DFT results

C1 Cr2 Mo2 N3 in P3m1, #156
functional: PET-OMat-S (machine-learned potential)
bulk modulus B0: 313 GPa

K1 Li1 N2 Sn1 in P-4m2, #115
functional: DFT (PBE)
volume: 18 Å³/atom

LiBS2 (lithium metathioborate) in R3m, #160
functional: PBE0@PBE
calculated minimum direct band gap: 2.858 eV

tetragonal rutile vanadium dioxide, non-spin-polarized
functional: DFT (r2SCAN)
remark: doubtful: it includes the strain energy of another functional's geometry
energy relative to the ferromagnetically initialized configuration: 219.7 meV per V atom

Ge5 Si1 Sn2 in P3m1, #156
functional: DFT (PBE)
unit cell dimension a: 4.209 Å
cell length c: 13.78 Å
ρ: 4.938 g/cm3
average nearest-neighbor distance ⟨dNN⟩: 2.522 Å

Cd1 S1 Se1 Zn1 in R3m, #160
functional: PET-OMAD-S (machine-learned potential)
c44: 18.43 GPa

Mo3 Te8 Zr1 in Pm, #6, at p = 1 GPa
functional: vdW-DF-cx
N(E) within ~0.4 eV of EF: 0.510 states/eV per atom

Cd1 S1 Se1 Sn1, sheet, in-plane εxx = εyy = -1.6%
functional: DFT (LDA)
remark: doubtful
ionization potential: 4.3 eV

WMoO6 in P21
functional: PBE0@PBE
calculated band gap: 3.6 eV

TaWSe4 in P-6m2, -1.5% uniaxial strain along [11-20]
functional: rev-vdW-DF2
calculated band gap: 0.0 eV

V (vanadium) in Im-3m, #229, at p = 10 GPa
functional: r²SCAN+rVV10
N(E) within ~0.2 eV of EF: 1.562 states/eV per atom
average Fermi velocity: 4.394 10⁵ m/s
Drude plasma energy ħω_p averaged over directions: 8.680 eV
direction-averaged resistivity scaling figure of merit (ρ0λ): 3.360 10⁻¹⁶ Ω m²
measured: V (Im-3m) at ambient pressure: plasma energy 4.92 eV (from infrared Drude fit, optical)

monoclinic AlNbO4 in C2/m, -3% biaxial strain in the (001) plane
functional: r²SCAN+rVV10
volume: 11 Å³/atom

ZrSSe in C2/m, -0.75% uniaxial strain along [010]
functional: PBE+D3(BJ)
remark: without LO-TO splitting
maximum zone-center phonon frequency (no LO-TO splitting): 313 1/cm

AlBNP in P-6m2, +2% biaxial strain in the (0001) plane, other dimensions held
functional: PBE+D3
energy difference ΔE with respect to the unstrained lattice: 19.93 meV atom⁻¹
⟨σ∥⟩ (tension positive): 10.31 GPa

Cd1 Mg2 O6 Zn3 in P3m1, #156, (11-20)-plane biaxial strain: +2.4%, cell clamped out of plane
functional: DFT (PBEsol)
remark: doubtful
energy difference ΔE with respect to the unstrained lattice: 13.42 meV atom⁻¹

Mn3Ni9Ga4 in P4/mmm, +1.6% biaxial strain in the (001) plane, other dimensions held
functional: DFT (PBE)
N(E) within ~0.4 eV of EF: 0.620 states/eV per atom
spin polarization ratio near the Fermi energy: -19.35 %
max. atomic spin moment ms: 3.452 μ_B
energy difference ΔE with respect to the unstrained lattice: 5.905 meV atom⁻¹
⟨σ∥⟩ (tension positive): 4.862 GPa

Mo1 Se1 Te1 in R3m, #160, under biaxial strain of -2.4% in the (0001) plane
functional: PBE+D3(BJ)
unit cell dimension a: 3.307 Å
cell length c: 19.90 Å
ρ: 7.999 g/cm3
average nearest-neighbor distance ⟨dNN⟩: 2.578 Å
shortest Mo nearest-neighbour distance: 2.519 Å
maximum first-shell Mo–neighbour separation r_max: 2.697 Å

L10 FeNi in P4/mmm, -2% biaxial strain in the (001) plane
functional: PW91
total magnetic moment per atom: 1.5 Bohr magnetons per atom
measured: unstrained Fe0.5Ni0.5 (alloy, Fm-3m): saturation moment per atom 1.69 μB (experimental value quoted from Swartzendruber et al.)

Cd1 Mg4 S3 Se2 in R3m, #160
functional: HSE03
calculated band gap: 3.0 eV

SiO2 (silica) in Fddd, #70, +1.2% [001] uniaxial strain
functional: Tersoff (force field)
energy difference ΔE with respect to the unstrained lattice: 0.490 meV atom⁻¹
uniaxial stress (tension positive): 0.889 GPa

Si4GeC3 in P-43m, -1% biaxial strain in the (001) plane
functional: DFT (PBE)
remark: doubtful
N(E) within ~0.2 eV of EF: 0.111 states/eV per atom

hcp copper
functional: DFT (LDA)
lowest optical-branch frequency at the BZ center (negative for an imaginary mode): 108.3 1/cm

wurtzite-stannite CZTS
functional: DFT (PBEsol)
volume: 19 Å³/atom
measured: Cu2ZnSnS4 (I-4): volume 20.02 Å³/atom (293 K, diffraction)

B1 In1 P1 Sb1 in Pmm2, #25
functional: DFT (PBEsol)
ρ: 5.475 g/cm3
average nearest-neighbor distance ⟨dNN⟩: 2.199 Å
unit cell dimension a: 3.240 Å
cell length b: 3.970 Å
cell length c: 6.565 Å
mean distance between the boron site and the 4 closest atoms: 2.147 Å

Cd1 S2 Zn1 in P3m1, #156, under biaxial strain of +1.2% in the (0001) plane
functional: DFT (PBEsol)
calculated band gap: 1.2 eV

MnIrPt4Al2 in R-3m
functional: DFT (PBE)
N(E) within ~0.2 eV of EF: 0.586 states/eV per atom
spin polarization ratio near the Fermi energy: 6.89 %
max. atomic spin moment ms: 3.529 μ_B

As1 B2 Sb1 in R3m, #160, +2% [0001] uniaxial strain
functional: HSEsol
calculated band gap: 1.1 eV

Ge2 S3 Sn1 in P3m1, #156
functional: DFT (PBE)
calculated band gap: 0.4 eV

In3Sb3Se4Te5 in Cm
functional: PBE+D3(BJ)
mean distance between the indium site and the 6 closest atoms: 2.927 Å

GdAg3Si2 in P6/mmm
functional: DFT (PBEsol)
max. atomic spin moment ms: 6.868 μ_B

Cd1 Hg1 Se1 Te1 in R3m, #160
functional: Stillinger-Weber (force field)
remark: without LO-TO splitting
maximum zone-center phonon frequency (no LO-TO splitting): 240 1/cm

As1 Nb2 P1 in Cm, #8, +2% [100] uniaxial strain
functional: DFT (PBE)
unit cell dimension a: 12.31 Å
cell length b: 3.381 Å
cell length c: 6.815 Å
ρ: 7.127 g/cm3
average nearest-neighbor distance ⟨dNN⟩: 2.565 Å
shortest Nb nearest-neighbour distance: 2.536 Å